We ran DFT-HSE06 on tetragonal GaY2MgO (#123) and found that its calculated VBM–CBM gap is 0.00 eV.
We ran HSE06+D3(BJ) on monoclinic BiCdI (#11) and found that its calculated VBM–CBM gap is 0.97 eV.
We ran DFT (LDA) on Pb2CdSnTe4 (P2/m) and found that its calculated VBM–CBM gap is 0.00 eV.
When monoclinic PdY4O7 (#12) (with the lattice vectors of La4PdO7) is calculated with DFT-PBEsol (remark: doubtful: the gap is so narrow that the bands may be crossed or inverted), the calculated VBM–CBM gap is 0.09 eV.
We ran DFT-HSE06 on tetragonal Ru4MnSi3 (#139) (with the lattice vectors of MnRu4Ge3) and found that its calculated VBM–CBM gap is 0.00 eV.
When monoclinic HfTi2S4Se2 (#8) is calculated with HSE06+D3(BJ), the calculated VBM–CBM gap is 0.69 eV.
We ran HLE17 on monoclinic GeSe3 (#11) and found that its calculated VBM–CBM gap is 0.23 eV. Experimentally, GeSe3 (amorphous) has an optical gap of 2.09 eV (film, PECVD, as-deposited, contains hydrogen, Tauc plot).
When hexagonal Al4Hf5 (#193) is calculated with DFT-HSE06, the calculated VBM–CBM gap is 0.00 eV.
We ran GW (G₀W₀@HSE06) on tetragonal Zn4PbSSe4 (#119) and found that its calculated VBM–CBM gap is 1.67 eV.
We ran PBEsol+DMFT on tetragonal Cu2Ag2O3 (#141) and found that its calculated VBM–CBM gap is 1.71 eV. When Cu2Ag2O3 (I41/amd) is measured, the optical gap is 2.2 eV (direct, RF sputtered film).
We ran DFT-HSE06 on rhombohedral Rb2GeSe2O8 (#166) and found that its calculated VBM–CBM gap is 4.50 eV.
We ran DFT (LDA) on rhombohedral Cu2Ni2Co3 (#160) and found that its calculated VBM–CBM gap is 0.00 eV.
We ran DFT-HSE06 on orthorhombic GaInAu2S4 (#17) and found that its calculated VBM–CBM gap is 0.60 eV.
When orthorhombic WHf3 (#71) (with the lattice vectors of Ta3W) is calculated with DFT-PBEsol, the calculated VBM–CBM gap is 0.00 eV.
When hexagonal SiSn (#186) (ε_biax = +3% in the (0001) plane, all other strains zero) is calculated with B3PW91, the calculated VBM–CBM gap is 0.76 eV.
When orthorhombic InAlGa2Mn2 (#38) is calculated with DFT-HSE06, the calculated VBM–CBM gap is 0.00 eV.
We ran rVV10 on rhombohedral GaInSSe (#160) (ε_biax = +1.6% in the (0001) plane, all other strains zero) (remark: doubtful: the gap is so narrow that the bands may be crossed or inverted) and found that its calculated VBM–CBM gap is 0.12 eV.
When CaBi2ZrO6 (R3) is calculated with r2SCANh, the calculated VBM–CBM gap is 4.33 eV.
When monoclinic AlGa6N2As5 (#8) is calculated with B1WC, the calculated VBM–CBM gap is 0.85 eV.
When cubic CdUSr2O6 (#225) is calculated with TASK, the calculated VBM–CBM gap is 2.18 eV.
When monoclinic CoSr2B2O6 (#12) is calculated with DFT-r2SCAN, the calculated VBM–CBM gap is 1.58 eV. In experiments on it, the band gap is 3.5 eV (powder, UV-vis diffuse reflectance).
When monoclinic Pd5Ag3 (#8) is calculated with r2SCAN+D3(BJ), the calculated VBM–CBM gap is 0.00 eV.
When rhombohedral Ru2Co7Y3 (#166) is calculated with DFT-HSE06, the calculated VBM–CBM gap is 0.00 eV.
When SiGe3 (P-4m2) is calculated with DFT-PBEsol, the calculated VBM–CBM gap is 0.22 eV.
We ran WC on monoclinic PdLa4O7 (#12) (-1% axial strain in the [001] direction) and found that its calculated VBM–CBM gap is 0.29 eV.
When La4Os4AlGa (C2) is calculated with HSEsol, the calculated VBM–CBM gap is 0.00 eV.
When alpha-quartz GeO2 (P3121) is calculated with DFT-HSE06, the calculated VBM–CBM gap is 5.53 eV. Experimentally, it has a band gap of 6.6 eV (hexagonal, quartz type).
We ran r2SCANh on trigonal Cd3BeMg2Te6 (#156) (-1.5% isotropic strain within the (0001) plane) and found that its calculated VBM–CBM gap is 2.10 eV.
We ran DFT-PBEsol on orthorhombic ScOF (#59) and found that its calculated VBM–CBM gap is 4.54 eV.
When monoclinic Hg2PdK2Cl8 (#12) (+3% isotropic strain within the (100) plane) is calculated with DFT-HSE06, the calculated VBM–CBM gap is 3.52 eV.
When 2H-CrCuO2 (+1.5% isotropic strain within the (0001) plane) is calculated with PBEsol+DMFT, the calculated VBM–CBM gap is 2.04 eV. Experimentally, unstrained CrCuO2 (R-3m) has a band gap of 3.2 eV.
We ran vdW-DF2 on tetragonal Rb3SeO4F (#140) (with the lattice vectors of K3SeO4F) and found that its calculated VBM–CBM gap is 4.44 eV.